Q: What does PET-OMat-S (machine-learned potential) give for TiZn2 Laves phase (biaxially strained by +3% in the (0001) plane)?
A: The volume per atom is 16 A^3/atom.
In the lab, unstrained TiZn2 (P63/mmc) shows a volume of 15.19 Å³/atom (diffraction).

Q: What does HSE06 give for Sn6SiO8 (space group P63mc) (biaxially strained by -2.4% in the (0001) plane)?
A: The calculated smallest direct gap is 2.018 eV.

Q: What does SCAN give for GeSn5N8 (space group F-43m) (-1.5% strain applied along the [001] axis)?
A: The volume per atom is 13 A^3/atom.

Task: estimate the PBE+D4 result for AlB3N4 (space group Imm2) (at 6 GPa).
Answer: average electron effective mass 0.45 mₑ